DFT results

According to PET-MAD-S 1.6 (machine-learned potential), tetragonal Sr₂PdH₄ in I4/mmm has a volume of 14.8 Å³/atom.
At the HSE06 level, tetragonal niobium oxyphosphate (NbPO₅) in P4/nmm shows a volume of 12.1 Å³/atom. Experiment gives NbPO5 (P4/n) a volume of 11.97 Å³/atom (diffraction).
At the MACE-MPA-0 (machine-learned potential) level, trigonal Ba₃SSe₂ in P3̄m1 shows a volume of 36.0 Å³/atom.
At the r²SCAN+rVV10 level, triclinic HgInBr₄ in P1̄ shows a volume of 32.6 Å³/atom.